Calculations on a neutral Pd vacancy in IrPt2PdSi4 [Pm] (under +2% of biaxial strain in the (001) plane (on the ordered crystal's own axes), 32-atom cell, from the pure elements) with rVV10 (remark: doubtful: it includes the strain energy of another functional's geometry) yield a defect formation energy of 1.82 eV.
With DFT-PBEsol, we obtain for a neutral yttrium-site vacancy in B2 Ru3 Y1 [P6/mmm] (36-atom cell, chemical potentials of the pure elements) a defect formation energy of 4.46 eV.
Calculations on barium selenite (010) [P2_1/m] (d_slab = 8.5 Å) with PBE0@PBE yield a calculated energy gap of 5.80 eV.
With DFT-PBEsol, we obtain for Co1 Fe1 (010) [Cmmm] (d_slab = 15.9 Å) a vacuum work function of 5.03 eV.
Calculations on substitutional boron on the germanium site in chalcopyrite CaGeN2 (1/8 substitution) with DFT-PBE (remark: doubtful: it includes the strain energy of another functional's geometry) yield a substitutional energy of 0.52 eV.
Experimentally, ZrSe2 (P-3m1) has an ionisation energy of 6.12 eV (single crystal, (001) face, photoemission). With DFT-r2SCAN, we obtain for zirconium diselenide (100) [P2_1/c] (d_slab = 19.2 Å) an E_vac − E_VBM of 5.81 eV.
Calculations on Ca substituting for Sr in beta-SrSi2 [I41/amd] (1 in 10) with DFT-PBEsol yield an electronic density of states near the Fermi level (within about 0.4 eV) of 0.290 states/eV per atom.
Calculations on Be1 S2 Se1 Zn2 (010) [Imm2] (d_slab = 22.2 Å) with DFT-PBE yield a conduction band minimum below the vacuum level of 3.21 eV.
Calculations on InGaAlAs3 [Pmm2] with HSEsol yield a calculated largest energy gap near the Fermi level of 1.300 eV and a calculated highest occupied to lowest unoccupied eigenvalue gap of 1.300 eV.
With rev-vdW-DF2, we obtain for Pb1 S1 Se2 Zr1 [Cm] (remark: doubtful: the average over energy may be far from the value at the Fermi level itself, and can even change the other way) an electronic density of states near the Fermi level (within about 0.4 eV) of 0.284 states/eV per atom.
Calculations on Ca1 Mg2 Sb2 (0001) [P-3m1] (d_slab = 14.9 Å) with HSE06@PBE yield a calculated E_g^dir of 2.348 eV.
Calculations on a two-dimensional crystal of chromium silicon telluride [R-3] (1-layer) with rev-vdW-DF2 yield a conduction band minimum below the vacuum level of 4.70 eV.
With PET-OMat-S (machine-learned potential), we obtain for ordered Hf0.5Zr0.25Ti0.25O2 [P1] an enthalpy of mixing ΔH_mix from the Pc end members HfZrO4 and HfTiO4 of 9.764 meV/atom.
Calculations on Cu1 Ge1 Li2 (110) [F-43m] (d_slab = 8.5 Å) with DFT-PBE yield an average nearest-neighbour interatomic distance of 2.482 Å, a film thickness measured between the outermost atomic centers of 6.984 Å and a shortest interatomic contact of 2.414 Å.
Calculations on a neutral F interstitial in rock-salt ScAs [Fm-3m] (32-atom cell) with DFT-PBEsol yield an electronic density of states near the Fermi level (within about 0.4 eV) of 0.164 states/eV per atom.
Calculations on copper indium telluride (11-20) [P3m1] (d_slab = 4.4 Å) with RPBE yield a conduction band minimum below the vacuum level of 3.64 eV.
In the lab, MgO (rocksalt, Fm-3m) shows an electron affinity of 0.85 eV (300 K). With PBEsol+D3(BJ), we obtain for the (110) surface of MgO [Fm-3m] (9.0 Å film) a conduction band minimum below the vacuum level of 2.68 eV.
With DFT-PBE, we obtain for tetragonal dimanganese arsenide (001) [P4/nmm] (d_slab = 12.6 Å) a vacuum work function of 3.57 eV.
Calculations on Au1 Tl2 (101) [I4/mcm] (d_slab = 11.1 Å) with DFT-r2SCAN yield a vacuum work function of 3.73 eV.
Calculations on ordered CsYCdTe0.5Se2.5 [Amm2] with DFT-PBE yield an electron effective mass m* of 0.24 m0.
With DFT-PBEsol, we obtain for Al3 O6 Sc1 [Cm] a directional harmonic mean hole mass ⟨1/m_h*⟩⁻¹ of 2.152 m0.
With r2SCAN+D3(BJ)-ATM, we obtain for ordered Ge0.5SiSn0.5C [P3m1] an electronic density of states near the Fermi level (within about 0.2 eV) of 0.099 states/eV per atom.
With DFT-PBEsol, we obtain for a neutral platinum-site vacancy in a sheet of platinum(IV) sulfide (+2% in-plane biaxial strain, 36-atom supercell) an E_vac − E_VBM of 5.59 eV.
With DFT (LDA), we obtain for a neutral silicon-site vacancy in Ge3 Si2 Sn1 [I-4m2] ((001)-oriented, in-plane biaxial strain of +1%, supercell size 54 atoms) a calculated highest occupied to lowest unoccupied eigenvalue gap of 0.000 eV.
Calculations on substitutional tin on the antimony site in Ga1 Ge2 Sb1 Se1 Te4 [P3m1] (1/4 substitution) with rVV10 (remark: doubtful) yield a substitutional energy of -0.18 eV.
With DFT-PBEsol, we obtain for GaAl4PSb4 [R3m] a cell length a of 4.258 Å and a lattice parameter c of 52.15 Å.
With WC, we obtain for hcp yttrium (10-11) [P6_3/mmc] (d_slab = 13.6 Å) an electronic density of states near the Fermi level (within about 0.2 eV) of 2.127 states/eV per atom.
With DFT-PBEsol, we obtain for Ta substituting for Zr (site 1 of 2) in Zr2GeSiO8 [I-4] (1 in 8) (remark: doubtful: it includes the strain energy of another functional's geometry) a substitutional energy of 3.53 eV.
Calculations on a two-dimensional crystal of gallium(II) sulfide [R3m] (2 monolayers) with PBE+D3(BJ) yield a conduction band minimum below the vacuum level of 3.84 eV.
With revPBE+D3(BJ), we obtain for C1 Ge1 O6 Si1 [P2] an electron effective mass m* of 0.69 m0.
With WC, we obtain for C4 Mo1 Si3 [P3m1] a calculated energy gap of 0.00 eV.
Calculations on a neutral C vacancy (3-fold site) in ScAl3C3 [P63/mmc] (56-atom cell) with DFT-PBE yield an average outward displacement of the defect's nearest neighbors of 0.101 Å and a largest displacement of a host atom of 0.224 Å.